Calculated properties

When Ba₂HfTiO₆ in #225 is calculated with r²SCAN, the highest Γ-point phonon frequency without LO–TO splitting is 786 1/cm, the wavenumber of the most intense Raman band in the 700–1400 cm⁻¹ region is 786 1/cm, the Raman scattering efficiency of the strongest peak in the 700–1400 cm⁻¹ range is 61.4 10⁻⁹ per cm and steradian, the Raman efficiency summed over all non-longitudinal modes between 700 and 1400 cm⁻¹ is 61.4 10⁻⁹ per cm and steradian and the fraction of the full spectrum's integrated Raman intensity due to the strongest line from 700 to 1400 cm⁻¹ is 60 %.
We ran r²SCAN on Co₂H in #224 and found that its highest Γ-point phonon frequency without LO–TO splitting is 1521 1/cm, its min. optical phonon freq. is 118 1/cm and its frequency ω for in-phase motion of hydrogen and its periodic copies is 1478 1/cm.
When KSbBr₂F₄ in #84 is calculated with r²SCAN, the highest Γ-point phonon frequency without LO–TO splitting is 615 1/cm, the wavenumber of the most intense infrared absorption band is 595 1/cm, the relative contribution of the strongest band to the total infrared intensity is 24 %, the maximum IR mode intensity is 283 km/mol per formula unit and the summed intensity of all IR-active modes per unit volume is 5.69 km/mol per Å³.
We ran r2SCAN+D3 on ArCl₂ in #72 and found that its highest Γ-point phonon frequency without LO–TO splitting is 493 1/cm.
When LiNiH₃ in #221 is calculated with r²SCAN, the highest Γ-point phonon frequency without LO–TO splitting is 1742 1/cm, the min. optical phonon freq. is 220 1/cm and the frequency ω for in-phase motion of hydrogen and its periodic copies is 1157 1/cm.
We ran r²SCAN on Li₂Ca₂(CO₃)₃ in #155 and found that its highest Γ-point phonon frequency without LO–TO splitting is 1449 1/cm, its wavenumber of the most intense infrared absorption band is 1425 1/cm, its relative contribution of the strongest band to the total infrared intensity is 66 %, its maximum IR mode intensity is 7403 km/mol per formula unit and its summed intensity of all IR-active modes per unit volume is 59.92 km/mol per Å³.
When LiYbCl₃ in #63 is calculated with r2SCAN+D4, the highest Γ-point phonon frequency without LO–TO splitting is 366 1/cm.
When RaGaReN₄ in #82 is calculated with r²SCAN, the highest Γ-point phonon frequency without LO–TO splitting is 1081 1/cm, the wavenumber of the most intense infrared absorption band is 869 1/cm, the relative contribution of the strongest band to the total infrared intensity is 57 %, the maximum IR mode intensity is 5779 km/mol per formula unit and the summed intensity of all IR-active modes per unit volume is 76.19 km/mol per Å³.
When βII-lithium orthovanadate is calculated with r2SCAN+rVV10, the highest Γ-point phonon frequency without LO–TO splitting is 855 1/cm, the wavenumber of the most intense Raman band in the 120–400 cm⁻¹ region is 377 1/cm, the Raman scattering efficiency of the strongest peak in the 120–400 cm⁻¹ range is 21.5 10⁻⁹ per cm and steradian, the Raman efficiency summed over all non-longitudinal modes between 120 and 400 cm⁻¹ is 101.0 10⁻⁹ per cm and steradian and the fraction of the full spectrum's integrated Raman intensity due to the strongest line from 120 to 400 cm⁻¹ is 6 %. In experiments on it, the highest zone-centre phonon is 884 cm⁻¹ (powder, infrared absorption).
When Li2Th(CN2)3 in R-3c is calculated with r²SCAN, the highest Γ-point phonon frequency without LO–TO splitting is 2238 1/cm, the Raman scattering efficiency of the strongest peak in the 120–400 cm⁻¹ range is 336.7 10⁻⁹ per cm and steradian, the Raman efficiency summed over all non-longitudinal modes between 120 and 400 cm⁻¹ is 847.7 10⁻⁹ per cm and steradian and the fraction of the full spectrum's integrated Raman intensity due to the strongest line from 120 to 400 cm⁻¹ is 27 %.
When CsRbPb₂F₆ in #38 is calculated with r²SCAN, the highest Γ-point phonon frequency without LO–TO splitting is 397 1/cm, the wavenumber of the most intense Raman band in the 120–400 cm⁻¹ region is 254 1/cm, the Raman scattering efficiency of the strongest peak in the 120–400 cm⁻¹ range is 42.2 10⁻⁹ per cm and steradian, the Raman efficiency summed over all non-longitudinal modes between 120 and 400 cm⁻¹ is 102.7 10⁻⁹ per cm and steradian and the fraction of the full spectrum's integrated Raman intensity due to the strongest line from 120 to 400 cm⁻¹ is 27 %.
We ran r²SCAN on CaCoSn₃ in #221 and found that its highest Γ-point phonon frequency without LO–TO splitting is 251 1/cm and its min. optical phonon freq. is -104 1/cm.